formula & symmetry & system & theory & remark & result & experiment \\
\hline
Ga4Al2BP7 & R3m & neutral Ga vacancy (site 3 of 4), 56-atom cell & optB86b-vdW & - & largest spin moment on one atom 0.236 μB & - \\
Na$_3$SmBr$_6$ & R-3, rhombohedral & - & HSE & - & largest spin moment on one atom 5.047 μB & - \\
LiFeO3 & Pnna & (100) surface, 9.5 Å film & r²SCAN & not the ground state & largest spin moment on one atom 2.246 μB & - \\
alpha-Cu3V2O8 & P-1 & - & HLE16 & - & largest spin moment on one atom 0.489 μB & - \\
MoTlOI4 & C2 & sheet, 3 layers & r²SCAN+rVV10 & not the ground state & largest spin moment on one atom 0.477 μB & - \\
double perovskite strontium cobalt tungstate & I4/m, tetragonal & (100) face, slab thickness = 8.3 Å & HSE & not the ground state & largest spin moment on one atom 2.647 μB & - \\
manganese hexafluorotitanate (MnTiF$_6$) & Fm-3m, cubic & (001) face, slab thickness = 15.8 Å & HSE & - & largest spin moment on one atom 4.454 μB & - \\
Mg$_2$VO$_4$ & Fd-3m, cubic & - & HSE & - & largest spin moment on one atom 0.815 μB & - \\
GdPdBi & - & (110) film, about 12 Å thick, with Y for the outermost Gd & GGA-PBEsol & - & largest spin moment on one atom 6.943 μB & - \\
Na$_2$AuCoO$_4$ & Amm2, orthorhombic & (010) face, slab thickness = 9.0 Å & r²SCAN & not the ground state & largest spin moment on one atom 1.631 μB & - \\
K2MnH6 & Fm-3m & (110) face, film thickness 5.7 Å & MS0 & - & largest spin moment on one atom 3.005 μB & - \\
manganese disulfide (MnS$_2$) & - & 2D slab & r²SCAN+rVV10 & - & largest spin moment on one atom 3.102 μB & - \\
wolframite-type nickel molybdate & P2/c, monoclinic & - & AM05 & - & largest spin moment on one atom 1.468 μB & NiMoO4 (C2/m): ordered moment 1.45 μB (for Ni, 1.5 K, neutron powder diffraction) \\
gadolinium pyrosilicate (Gd$_2$Si$_2$O$_7$) & P2$_1$/c, monoclinic & (010) face, slab thickness = 5.5 Å & HSE & - & largest spin moment on one atom 6.903 μB & - \\
Ni2P2O7 & C2/m & (110) surface, 5.0 Å film & PBEsol+SOC & not the ground state & largest spin moment on one atom 1.583 μB; largest orbital moment on one atom, in size 0.180 μB & - \\
LiMnF$_4$ & P2$_1$/c, monoclinic & (010) face, slab thickness = 4.6 Å & GGA-PBEsol & - & largest spin moment on one atom 3.245 μB & - \\
MnCo$_3$Ga$_4$ & P4/mmm, tetragonal & - & r²SCAN+rVV10 & - & largest spin moment on one atom 3.285 μB & - \\
ferric arsenate (FeAsO$_4$) & P-1, triclinic & - & r²SCAN & - & largest spin moment on one atom 3.944 μB & FeAsO4 (P21/c): ordered moment 4.01 μB (for Fe, 4.2 K, time-of-flight neutron powder diffraction) \\
Ca$_2$MnSbO$_6$ & C2/m, monoclinic & - & MS-PBEl & not the ground state & largest spin moment on one atom 3.647 μB & - \\
orthorhombic lutetium manganite & - & - & r²SCAN & - & largest spin moment on one atom 3.441 μB & ordered moment 3.37 μB (for Mn, 8 K, neutron powder diffraction) \\
chromium(II) bromide (CrBr$_2$) & P4$_2$/mnm, tetragonal & - & r²SCAN & - & largest spin moment on one atom 3.571 μB & - \\
CuMoO4 & Cmcm & (100) surface, 8.4 Å film & GGA-PBEsol & doubtful & largest spin moment on one atom 0.442 μB & - \\
manganese dioxide (MnO$_2$) & Fd-3m, cubic & (001) face, slab thickness = 6.0 Å & r²SCAN & not the ground state & largest spin moment on one atom 2.684 μB & - \\
praseodymium aluminate (PrAlO$_3$) & R-3c, rhombohedral & - & GGA-PBEsol & - & largest spin moment on one atom 1.899 μB & - \\
potassium manganese fluoride (KMnF$_3$) & P2$_1$/m, monoclinic & (001) face, slab thickness = 8.8 Å & HSEsol & not the ground state & largest spin moment on one atom 4.436 μB & - \\
wurtzite silicon carbide & - & copper replacing silicon (CuSi), substituted fraction x = 1/36 & r²SCAN+D3(BJ) & - & largest spin moment on one atom 0.622 μB & - \\
HfTiVSe$_6$ & Cm, monoclinic & - & HISS & - & largest spin moment on one atom 1.830 μB & - \\
RbGeVCl$_6$ & P312, trigonal & (11-20) face, slab thickness = 9.8 Å & GGA-PBEsol & - & largest spin moment on one atom 1.960 μB & - \\
Mg$_6$MnO$_8$ & Fm-3m, cubic & - & r²SCAN+SOC & - & largest spin moment on one atom 2.841 μB; largest orbital moment on one atom, in size 0.014 μB & - \\
SrCuNiF$_6$ & C2, monoclinic & (100) face, slab thickness = 10.8 Å & HSE & - & largest spin moment on one atom 1.792 μB & - \\
lithium yttrium tungstate (LiYW$_2$O$_8$) & P2/c, monoclinic & neutral tungsten-on-yttrium antisite (WY), 48 atoms/cell & r²SCAN & doubtful: differences from other cells or methods may come from unequal k-meshes, smearings or other settings & largest spin moment on one atom 1.379 μB & - \\
MgFeC$_2$O$_6$ & R-3, rhombohedral & - & HSE & - & largest spin moment on one atom 3.709 μB & - \\